Simulation summary

| Compound | Symmetry | Method | Calculated electronic band gap [eV] | experimental value |
|---|---|---|---|---|
| Sr$_3$In$_4$Ga$_2$As$_6$ | P2/m, #10 | r2SCAN | 0.57 | - |
| Zr4C3O | Pm-3m | r2SCAN | 0.00 | - |
| PtHfO$_4$ | P2/m, #10 | r2SCAN | 1.89 | - |
| AuScS$_2$ | R$\bar{3}$m, #166 | HSE06 | 2.07 | - |
| ThPaGeTe | P4/nmm, #129 | HSE06 | 0.00 | - |
| Li$_2$MgSe$_2$ | R3m, #160 | DD-RSH-CAM with spin-orbit coupling | 4.72 | - |
| Li$_3$VO$_4$ | Pmn2$_1$, #31 | HSE06 | 5.75 | optical gap 3.87 eV (single crystal, UV-visible transmission edge) |
| La$_2$HgO$_4$ | P$\bar{3}$m1, #164 | DD-r2SCANH with spin-orbit coupling | 4.32 | - |